Simulation summary

crystal  space group  case  measured  functional  remark  result
B27 TiSi (010)  -  7.2 Å film  -  LDA  -  work function 4.21 eV
TiFeCl6  R3  sheet, 1 layer  -  LDA  -  work function 5.77 eV
Cd2SeS  P-4m2  V_{Se}^{0} center, 32-atom cell, from the pure elements  -  PBEsol  -  defect formation energy 2.69 eV
Pt2Mo-type VNi2 (001)  -  7.5 Å film  -  PBEsol  -  surface energy 3.05 J/m2
MnFe (110)  P4/mmm  6.9 Å film  -  PBE  doubtful: it includes the strain energy of another functional's geometry  surface energy 3.33 J/m2
AuPd3In  Cm  -  -  PBEsol  -  calculated band gap 0.00 eV
W2CSi  P-6m2  -  -  PET-MAD-S 1.6 (machine-learned potential)  -  shear modulus (Hill average) 146.8 GPa; Young's modulus (Hill average) 374.6 GPa; elastic constant C11 430.6 GPa; elastic constant C12 154.8 GPa; elastic constant C13 224.5 GPa; elastic constant C33 443.9 GPa
BaAg2TiSe4  I222  (001) surface, 8.4 Å film  -  PBEsol  -  surface energy 0.25 J/m2
cubic BaMnO3  -  V_{Ba}^{0} center, 40-atom cell  -  PBEsol  -  net spin moment of the cell 0.003 μB; largest spin moment on one atom 2.005 μB
NaMg4Sc  F-43m  Hf substituting for Sc, 1 in 4  -  PBEsol  -  density of states within about 0.4 eV of the Fermi level 0.801 states/eV per atom
NiRu3Si8  Pm-3m  -  -  optB88-vdW  doubtful  density of states within about 0.4 eV of the Fermi level 0.496 states/eV per atom
Al2BAs3  P3m1  (11-20) surface, 5.8 Å film  -  HSE06  doubtful: the step to a band edge, which was taken from another method's bands, may not hold here  electron affinity 4.27 eV
Hf3Se5S  -  Te_{S} center in a sheet, 1 in 4  -  MACE-MPA-0 (machine-learned potential)  -  substitution energy 1.14 eV
InSb  -  -  formation enthalpy = -30.5 kJ/mol  PBEsol  -  energy of formation -0.08 eV/atom
NiSi3P4  Fmm2  Tl_{Si} center (site 2 of 2), under +0.75% of biaxial strain in the (110) plane, 1 in 12  -  PBEsol  -  lattice constant a 7.369 Å; lattice constant b 7.356 Å; lattice constant c 10.43 Å; mean distance from the doped site to its 4 nearest neighbours 2.516 Å; change in volume per atom 1.412 %
YCd4SbS4  P4/mmm  -  -  PBE  -  volume 25.3 Å³/atom
B20 CoSi  -  In_{Si} center, 1 in 16  -  WC  doubtful: it includes the strain energy of another functional's geometry  substitution energy 2.95 eV
PtPdSi2 (100)  Pmn2_1  7.2 Å film  -  r2SCAN  -  work function 4.86 eV
In4Al2As3Sb3  Cm  -  -  PET-MAD-S 1.6 (machine-learned potential)  -  energy of formation -0.31 eV/atom
NaSnN  P63mc  -  -  vdW-DF-C09  -  calculated smallest direct gap 1.322 eV
Zn2PI  P3m1  (11-20) surface, 8.1 Å film  -  PBE  -  electron affinity 3.42 eV
PbI2  P6_3mc  sheet, 4 layers  bulk PbI2 (4-layer polytype, P63mc): band gap = 2.54 eV (1.5 K)  HSE06@PBE  -  calculated smallest direct gap 2.896 eV
full-Heusler Co2MnSi (110)  -  5.9 Å film  bulk Co2MnSi (full-Heusler, Fm-3m): band gap = 0 eV (metallic, no gap)  PBEsol  -  calculated band gap 0.00 eV
Ca4As2Se  P-6m2  -  -  PBEsol  -  volume 30.2 Å³/atom